Calculated properties

* triclinic ordered KNa4.5Li0.5AlAs3 [No. 1]: r2SCAN bulk elastic modulus 25 GPa
* rhombohedral CdBiO3 [No. 146]: r2SCAN bulk elastic modulus 134 GPa
* TlInSe2 [R-3m]: r²SCAN+rVV10 bulk elastic modulus 49 GPa
* tetragonal Au5ZrSc4 [No. 83]: r2SCAN bulk elastic modulus 118 GPa
* rhombohedral NiMnC2O6 [No. 148]: r²SCAN+U bulk elastic modulus 126 GPa
* tetragonal SnAl2ZnN4 [No. 111]: r2SCAN bulk elastic modulus 183 GPa
* rhombohedral Hf4N3Se2 [No. 166]: r2SCAN bulk elastic modulus 163 GPa
* beta-molybdenum diboride [No. 166]: r2SCAN bulk elastic modulus 312 GPa; vs lab value: bulk modulus = 314 GPa (powder, synchrotron XRD in diamond anvil cell to 24.1 GPa)
* hexagonal Sc7B10S2 [No. 187]: r2SCAN bulk elastic modulus 172 GPa
* triclinic Al3CuSiAs4Se [No. 1]: r2SCAN bulk elastic modulus 76 GPa
* tetragonal FeB2O4 [No. 122]: r²SCAN+U bulk elastic modulus 178 GPa
* trigonal Hf4C3Cl2 [No. 164]: r2SCAN bulk elastic modulus 61 GPa
* triclinic cupric molybdate [No. 2]: r²SCAN+U bulk elastic modulus 87 GPa; vs lab value: CuMoO4 (γ, P-1): bulk modulus = 68 GPa (third-order Birch-Murnaghan fit, B' = 3.1, high-pressure powder XRD)
* monoclinic MoY2O6: r2SCAN bulk elastic modulus 126 GPa
* monoclinic Zn4BiSb7O16 [No. 6]: r²SCAN+rVV10 bulk elastic modulus 58 GPa
* orthorhombic AlTaSi [No. 63]: PBEsol bulk elastic modulus 165 GPa
* rhombohedral InBa2KTe3 [No. 160]: r²SCAN+rVV10 bulk elastic modulus 18 GPa
* Mn2Sb2S5 [C2/m]: r²SCAN+rVV10 bulk elastic modulus 52 GPa
* CsB12N12(N3) [P1]: r2SCAN bulk elastic modulus 90 GPa
* rhombohedral ordered MgTe0.5S0.5 [No. 160]: r²SCAN+rVV10 bulk elastic modulus 47 GPa
* hexagonal ScYH [No. 194]: r2SCAN bulk elastic modulus 56 GPa
* orthorhombic Al2NiZr [No. 63]: r²SCAN+rVV10 bulk elastic modulus 141 GPa
* tetragonal In2CuAsTe2 [No. 119]: r²SCAN+rVV10 bulk elastic modulus 55 GPa
* cubic Si15C16P [No. 217]: r2SCAN bulk elastic modulus 229 GPa